DFT results

crystal  symmetry  functional  volume [Å³/atom]  experiment
Sc3As2Se  Immm  GGA-PBEsol  19.8  -
Zn6In5GaAs6Te6  P1  r2SCAN+rVV10  27.6  -
Ca2Ge7O16  P-4b2  HSE  12.1  volume 11.92 Å³/atom (295 K, diffraction)
Ba2PtSe  R-3m  r²SCAN  34.8  -
Tl2Ti5O11  C2/m  r2SCAN+U+rVV10  13.8  -
MoCoNi2  Pmmn  r²SCAN  11.6  -
Lu2HfSnS6  Pmc21  r2SCAN+rVV10  22.8  -
Li7Ag2As3  P63/m  r2SCAN+rVV10  16.5  -
MgHf2B3  P-3m1  r²SCAN  13.0  -
Mg2Ti3Pt21Cu2  R-3m  r²SCAN  14.9  -
Ni3Ga4  R-3m  r²SCAN  13.1  Ni3Ga4 (Ia-3d): volume 13.27 Å³/atom (diffraction)
CaLa2Gd2MgSi2O12  I41/acd  r²SCAN  13.7  -
MnSi2O6  C2/c  r²SCAN  10.8  -
SrCa3Hf4O12  R3  r²SCAN  13.2  -
NaIrSi  P4/nmm  r²SCAN  19.0  -
Ba2LaYPd4  Pmm2  r²SCAN  27.7  -